Simulation summary

Formula	Symmetry	System	Method	Remark	Result	observed
Cu2GaAlS2Se2	C2	-	PBEsol	-	electron band mass 0.13 m_e	-
NiS2	R-3m	-	r2SCAN-L	-	DOS near E_F (about ±0.2 eV) 0.521 states/eV per atom; avg. Fermi velocity v_F 2.940 10⁵ m/s	-
CaCr2In4	I4/mmm	-	r2SCAN	not the ground state	elastic stiffness c13 23.32 GPa; elastic stiffness c33 102.2 GPa; elastic stiffness c44 17.21 GPa; max. atomic spin moment m_s 3.994 μ_B; Poisson's ratio (Voigt–Reuss–Hill average) 0.292; polycrystalline longitudinal elastic wave velocity v_l 3.694 km s⁻¹	-
BiTe2Br4	P-1	-	PET-OMat-S+D3(BJ) (machine-learned potential)	-	atomic volume 35.6 Å3/atom	-
Li6TaBiO8	Fmm2	under uniaxial strain of -2% in the [010] direction	PET-OMat-S+D3(BJ) (machine-learned potential)	-	atomic volume 9.6 Å3/atom	-
Sn3Zn3SeTe5	P2/m	on the lattice of Pb3Zn3SeTe5	LDA	-	calculated VBM–CBM gap 0.00 eV	-
MnSn2	I4/mmm	-	PBEsol+SOC	not the ground state	DOS near E_F (about ±0.2 eV) 0.817 states/eV per atom; max. atomic spin moment m_s 3.281 μ_B; max. abs. orbital moment on a single atom 0.049 μ_B	MnSn2 (I4/mcm): ordered moment 2.33 μB (for Mn, neutron diffraction)
Ag4Au5Pd	P2/m	-	r2SCAN	-	mass per unit volume 14.79 g/cm³; ⟨d_NN⟩ 2.859 Å; unit-cell parameter a 7.084 Å; unit-cell edge length b 2.889 Å; cell length c 8.692 Å; lattice parameter β (conventional cell) 106.1 °	-
CCl2F2	Fdd2	-	B1WC	-	calculated VBM–CBM gap 7.48 eV	-
TiIrSi	Pnma	at 10 GPa	PBEsol+DMFT	-	calculated VBM–CBM gap 0.00 eV	-
Rh5NiAl6	Cmmm	-	SevenNet-l3i5 (machine-learned potential)	-	atomic volume 13.4 Å3/atom	-
Ba2Mg2AgAu3Zn2	C2	-	v2-sregTM	-	DOS near E_F (about ±0.2 eV) 0.455 states/eV per atom	-
Ta3W3Ti2	Immm	at 16 gigapascals	PBEsol	-	DOS near E_F (about ±0.2 eV) 1.014 states/eV per atom	-
CsBiCl6	R-3m	-	r2SCAN	-	atomic volume 34.7 Å3/atom	-
V2GaS4	I41/amd	-2% uniaxial strain along [110]	HSE06	doubtful: the run may have ended in a false, metastable or unconverged electronic or spin state	calculated VBM–CBM gap 0.00 eV	-
Cd2AuZn3	R-3m	-1% biaxial strain in the (0001) plane	r2SCAN	-	unit-cell parameter a 5.262 Å; cell length c 12.71 Å; mass per unit volume 10.10 g/cm³; ⟨d_NN⟩ 2.758 Å; shortest Cd–neighbor distance in the first coordination shell 3.060 Å; largest Cd–ligand distance in the first coordination shell 3.223 Å	-